First-principles data

| Compound | Symmetry | Case | Functional | Volume [Å^3/atom] | lab value |
|---|---|---|---|---|---|
| Lu3Bi3Al2N | Fmm2 | - | PET-MAD-S 1.6 (machine-learned potential) | 26 | - |
| NbCrF<sub>6</sub> | P4/mmm, tetragonal | - | r2SCAN | 17 | NbCrF6 (I4/mmm): volume 16.22 Å³/atom (293 K, diffraction) |
| LaPtPd<sub>2</sub>Ga<sub>2</sub> | Cmmm, orthorhombic | (010) biaxial strain, ε = -2.4% | r2SCAN | 18 | - |
| Sc<sub>2</sub>TiZnN | P4/mmm, tetragonal | - | LDA | 15 | - |